First-principles data

According to r²SCAN, scheelite-type lithium scandium tetrafluoride has a shear modulus of 33.8 GPa and a Young's modulus of 91 GPa.

At the r²SCAN linear response, Monte Carlo level, Na2FeSe2 (No. 72) (transition: Néel) shows a Néel temperature by linear response of 155 K.

According to r²SCAN+U, Ca3CoMnO6 (No. 15) has a calculated least direct gap of 2.61 eV. In the lab, Ca3CoMnO6 (R-3c) shows a band gap of 1.73 eV (film, UV-visible absorption).

At the r²SCAN level, EuMnSi (No. 129) shows a formation energy of -0.53 eV per atom.

At the r²SCAN level, Sc2RuHg3 (No. 123) shows a net magnetic moment of 0.00 μB per atom.

At the r²SCAN level, MnRuSi (P-62m) shows a volume of 13.4 Å³ per atom.

At the PBE level, KNbN2 (No. 122) shows a net magnetic moment of 0.00 μB per atom.

According to r²SCAN+rVV10, trigonal magnesium bismuthide has a shear modulus of 18 GPa and a Young's modulus of 48 GPa. In the lab, Mg3Bi2 (P-3m1) shows a shear modulus of 13.4 GPa (resonant ultrasound spectroscopy) and a Young's modulus of 36 GPa (by resonant ultrasound spectroscopy).

At the r²SCAN+U+rVV10 level, K4MnCl6 (Im-3m) shows a density of 2.07 g/cm³ and an energy above competing phases of 65 meV/atom. Measurements on K4MnCl6 (chloromanganokalite, R-3c) find a density of 2.31 g/cm³ (single crystal, natural mineral, specific gravity).

According to r²SCAN+D4, As8S14 (No. 2) has a density of 3.20 g/cm³ and an energy above competing phases of 86 meV/atom.

According to r²SCAN+rVV10, lead zinc tungstate (No. 107) has a volume of 13.2 Å³ per atom.

According to HSE06, KCu3O2 (No. 160) has a calculated band gap of 2.52 eV.

At the r²SCAN level, chalcopyrite-type CuPN2 shows a volume of 9.6 Å³ per atom.

According to r²SCAN+rVV10, Ba2OSe (No. 129) has a net magnetic moment of 0.00 μB per atom.

At the r²SCAN level, potassium tetrachromate (No. 5) (gap: HSE06, wavelength: 589, thickness: 500) shows a calculated Kane energy of the transition across the least direct gap of 0.01 eV.

According to r²SCAN, GdCoIr2B2 (No. 65) (remark: the magnetic order is undecided) has a net magnetic moment of 0.00 μB per atom.

According to r²SCAN, Nb2Re4BeC (Amm2) (no spin) has a density of 14.97 g/cm³, a cohesive energy of 6.94 eV/atom and a states at Fermi level of 0.35 per eV per atom.

According to r²SCAN, RbK2NpO4 (No. 53) has a density of 4.27 g/cm³, an energy above competing phases of 71 meV/atom, a cohesive energy of 4.64 eV/atom and a states at Fermi level of 0.13 per eV per atom.

At the r²SCAN+U level, NiFeF6 (No. 2) shows a formation energy of -2.21 eV per atom.

According to r²SCAN, CsNF6 (No. 166) has a density of 3.38 g/cm³ and a cohesive energy of 2.16 eV/atom.

According to HSE06, Ti2N2S (No. 194) has a calculated least direct gap of 1.46 eV.

At the r²SCAN+U level, manganese monoxide (No. 225) shows a largest atomic moment of 4.28 μB, a magnetisation of 0.53 T and a lead of parallel spins over the best other order of -52.4 meV per magnetic atom. When MnO (phase not stated) is measured, the ordered moment is 4.58 μB (for Mn, type-II antiferromagnetic phase).

At the PBE level, DyRh2Be2 (P-3m1) shows a formation energy of -0.32 eV per atom.

According to r²SCAN, lithium metathioborate (No. 122) has a net magnetic moment of 0.00 μB per atom.